DFT results

Cd3SeTe2 (100) surface (space group I-4m2, tetragonal), slab thickness = 6.7 Å
functional: DFT-PBEsol
ionization potential: 5.29 eV

CuInTe2 (copper indium telluride) (space group P-4m2, tetragonal), two-dimensional structure, thickness of 2 layers
functional: PBE+D3(BJ)
cleavage energy: 0.49 J/m2

Cd2HgZnTe4 (space group P3m1), neutral Hg-on-Zn antisite, 32-atom cell, from the pure elements
functional: DFT (r2SCAN)
formation energy: 0.61 eV

rock-salt TaC (space group Fm-3m), (110) surface, 6.3 Å film
functional: DFT (LDA)
remark: doubtful: it includes the strain energy of another functional's geometry
surface energy: 3.96 J/m2
expt.: TaC (phase not stated): mean surface energy 1.29 J/m² (1373 K)

ScAlN2 (scandium aluminum nitride) (space group Cm, monoclinic)
functional: PET-OMat-S (machine-learned potential)
formation energy: -1.56 eV/atom

ScInN2 (space group R-3m), Al substituting for Sc, 1 in 7
functional: PET-MAD-S 1.6 (machine-learned potential)
substitution energy: 2.43 eV

ZnSiBi2 (space group R3m), (11-20) surface, 6.8 Å film
functional: DFT-PBE
mean distance to the nearest neighbour: 2.660 Å
distance between the film's outermost nuclei: 5.260 Å
shortest distance between two atoms: 2.402 Å

Ag (silver)
functional: DFT-PBE
lattice constant a: 4.147 Å
density: 10.04 g/cm³
mean distance to the nearest neighbour: 2.932 Å
mean distance from Ag to its 12 nearest neighbours: 2.932 Å
expt.: a = 4.086 Å (fcc), density 10.5 g/cm³ (cubic close-packed)

TaVH (space group Fdd2), (010) surface, 9.1 Å film
functional: r2SCAN+rVV10
work function: 4.54 eV

KNbO3 (potassium niobate) (space group Pm, monoclinic), neutral Nb monovacancy, supercell size: 30 atoms, reference: pure elements
functional: MS2
remark: doubtful: it includes the strain energy of another functional's geometry
formation energy: 13.36 eV

cubic strontium nickel tungstate
functional: DFT-PBE
magnetic moment: 0.20 μB/atom

CaMg5W2O12 (calcium magnesium tungsten oxide) (space group P-1, triclinic)
functional: SCAN
calculated band gap: 2.96 eV

Cd4HgS5 (cadmium mercury sulfide) (space group I-4m2, tetragonal), (100) face, slab thickness = 4.2 Å
functional: DFT-PBE
electron affinity: 4.08 eV

rock-salt lead sulfide
functional: revPBE
calculated band gap: 0.52 eV
expt.: band gap 0.41 eV (direct)

RuNiGe4 (space group R-3m), (11-20) surface, 6.1 Å film
functional: DFT-PBEsol
mean distance to the nearest neighbour: 2.437 Å
distance between the film's outermost nuclei: 4.086 Å
shortest distance between two atoms: 2.391 Å

In5As4Sb (space group I-4m2, tetragonal)
functional: MACE-MPA-0 (machine-learned potential)
elastic constant C44: 28.21 GPa
Poisson's ratio (Hill average): 0.326
Vickers hardness (empirical estimate): 2.896 GPa
longitudinal speed of sound in a polycrystal: 3.735 km/s
transverse speed of sound in a polycrystal: 1.896 km/s
elastic Debye temperature: 201.4 K

AuSn2Sb2 (gold tin antimonide) (space group C2/c, monoclinic)
functional: DFT (r2SCAN)
remark: doubtful: it includes the strain energy of another functional's geometry
formation energy: 0.07 eV/atom

MoP2 (molybdenum diphosphide) (space group C2/m, monoclinic)
functional: MACE-MPA-0 (machine-learned potential)
remark: without LO-TO splitting
highest zone-center phonon: 332 cm-1

HgZnTe2 (mercury zinc telluride) (space group P3m1, trigonal), (11-20) face, slab thickness = 6.7 Å
functional: PET-MAD-S 1.6 (machine-learned potential)
surface energy: 0.23 J/m2

Si2N2O (space group Cmc21), F substituting for O, 1 in 6
functional: revPBE
net spin moment of the cell: 1 μB
largest spin moment on one atom: 0.228 μB

Ge3Si3C2 (space group P3m1)
functional: DFT-PBEsol
lattice constant a: 3.492 Å
lattice constant c: 11.91 Å

CrTiHfN3 (chromium titanium hafnium nitride) (space group Imm2, orthorhombic), (010) face, slab thickness = 4.3 Å
functional: vdW-DF-cx
work function: 3.36 eV

Pd-Pb-Sn compound PdPb2Sn2 (space group P2/c, monoclinic), (100) face, slab thickness = 6.0 Å
functional: DFT-PBE
work function: 3.94 eV

Cs2GeCl6 (space group Fm-3m), (111) surface, 17.7 Å film
functional: DFT-PBEsol
calculated smallest direct gap: 2.228 eV

ZnTe (zinc telluride), (110) face, slab thickness = 10.9 Å
functional: hybrid DFT (HSE06)
electron affinity: 3.26 eV
expt.: ZnTe (zincblende, F-43m): electron affinity 3.53 eV

CaSrSTe (space group R3m, rhombohedral)
functional: GLLB-SC
calculated band gap: 3.24 eV

InGaAlN3 (space group P3m1), Si substituting for Ga, 1 in 4
functional: DFT-PBEsol
lattice constant a: 3.246 Å
lattice constant c: 8.084 Å
mean distance from the doped site to its 4 nearest neighbours: 1.811 Å
change in volume per atom: -0.753 %

GaSe (gallium selenide), substitutional As impurity at the Se site in a sheet, 1-in-18 replacement
functional: HSE06@PBE
ionization potential: 5.84 eV

ZrSe2 (zirconium diselenide), substitutional P impurity at the Se site in a sheet, doped with 7.14% phosphorus
functional: DFT-PBEsol
work function: 5.98 eV

InGaSe2 (space group P-3m1), sheet, 3 layers
functional: DFT (LDA)
remark: doubtful
electron affinity: 4.90 eV

IrO2 (iridium oxide) (space group P4_2/mnm, tetragonal), (001) face, slab thickness = 7.9 Å
functional: MACE-MPA-0 (machine-learned potential)
surface energy: 2.23 J/m2

GeSc2SeTe3 (space group Imm2), (100) surface, 8.6 Å film
functional: DFT-PBE
electron affinity: 4.16 eV